| Compound | Symmetry | Case | Theory | Remark | Result |
|---|---|---|---|---|---|
| GaGd3O (111) surface | Pm-3m, cubic | - | r2SCAN+rVV10 | - | surface energy 1.29 J/m2 |
| Bi2In2Sc5 | Cmce, orthorhombic | - | DFT-r2SCAN | - | volume per atom 24.9 A^3/atom |
| Ag2BeSiTe4 | I-42m, tetragonal | - | DFT-r2SCAN | - | volume per atom 28.2 A^3/atom |
| MnRh5 | Cmmm | - | DFT-r2SCAN | - | crystal elongation from the Wulff construction 1; flatness of the equilibrium crystal shape 1.01; ⟨γ⟩_Wulff 2.233 J/m2; formation energy at a particle size of 5 nm 0.103 eV per atom; sphericity (Wulff construction) 0.93 |
| Ta12Al3C8 | P63/mcm | - | DFT-r2SCAN | - | ΔEf -0.67 eV per atom |
| AgGa2Sc3 (01-11) surface | P-3m1, trigonal | - | DFT-r2SCAN | - | E_vac − EF 3.46 eV |
| Ca47TiSn16O16 | I4/mmm | - | DFT-r2SCAN | - | site magnetic moment (max.) 1.28 μ_B; volume magnetization μ0M 0.00 T; energy of the lowest non-ferromagnetic order relative to the ferromagnetic state -2 meV per magnetic atom |
| hexagonal FeInO3 | P6_3/mmc, hexagonal | start: r²SCAN | spin-polarised G0W0 from r2SCAN (with r2SCAN+U's spin-orbit coupling added) | - | r2SCAN+G0W0 band gap with SOC 2.38 eV; CBM exchange splitting Δex (G₀W₀/r²SCAN + SOC) 0.00 eV; energy of the lowest unoccupied d level above the conduction band minimum (G0W0 on r2SCAN, with SOC) 0.00 eV |
| Ag2BeSnTe4 | I-42m, tetragonal | pH: 7 | a Pourbaix diagram (r2SCAN+rVV10, with tabulated energies of ions and oxides) | - | thermodynamic driving force for aqueous decomposition at pH 7 and a potential of 0 V 0.37 eV per atom; dissolved plus gaseous atom fraction on an O- and H-free basis (pH = 7, E = 0 V) 0.00 %; Pilling–Bedworth ratio for the O-containing solids formed at pH 7 and 0 V 0.1 |
| AsNTi3 | Cmcm, orthorhombic | - | DFT-r2SCAN | - | bulk modulus B 185 GPa |
| GaLi2Rh (331) surface | F-43m, cubic | - | DFT-r2SCAN | - | surface energy 1.07 J/m2 |
| S27Sb17 | P1, triclinic | - | r2SCAN+rVV10 | - | ΔEf -0.24 eV per atom |
| CoNi6Zr2 | C2/m, monoclinic | - | DFT-r2SCAN | the magnetic order is undecided | site magnetic moment (max.) 1.47 μ_B |
| wurtz-stannite Cu2HgSe4Si | - | - | DFT-HSE06 | - | hole Fermi surface complexity factor (HSE06) 0.9; HSE06 hole effective mass along the lightest direction 0.41 mₑ; HSE06-calculated hole mass mh along the highest-mass direction 1.38 mₑ; minimum same-k energy spacing between the topmost valence band and the next near the valence band maximum in HSE06 0.07 eV; assured hole Fermi surface complexity factor (HSE06) 0.9; assured m*_DOS,h (HSE06) 0.71 mₑ |
| CsS4SiSm | P2_12_12_1, orthorhombic | P in an interstitial position (P_i) | r2SCAN+rVV10 | 4f moments left out | net cell magnetic moment change ΔM for one added P atom 1 μ_B |
| AgGaTe3Zn (201) surface | C222, orthorhombic | - | r2SCAN+rVV10 | - | surface energy 0.46 J/m2 |
| B4Ta2V | Immm, orthorhombic | - | DFT-r2SCAN | the magnetic order is undecided | magnetic moment per atom 0.01 μ_B/atom |
| Pd6S (11-21) surface | P-31c, trigonal | - | DFT-r2SCAN | - | surface energy 1.32 J/m2 |
| HgZn3Se4 | Pmn21 | (110) surface | r2SCAN+rVV10 | - | surface energy 0.43 J/m2 |
| MgSeO3 (magnesium selenite) | Pnma, orthorhombic | - | r2SCAN+rVV10 | - | volume per atom 11.2 A^3/atom |
| SbTe2 | P-3m1 | (11-22) surface | r2SCAN+D4 | perhaps lowered by a distortion | surface energy 0.21 J/m2 |
| GaO6TaTi | P4_2nm, tetragonal | - | r2SCAN+rVV10 | - | density 6.86 g cm⁻³; energy relative to the most stable decomposition products 24 meV per atom; energy of cohesion 6.64 eV per atom |
| P6Sn2Sr5 | Pbam, orthorhombic | - | DFT-r2SCAN | - | minimum site-exchange energy of two unlike atoms 3.09 eV |
| Cu2Sn | P4/nmm, tetragonal | - | r2SCAN+rVV10 | - | volume per atom 15.5 A^3/atom |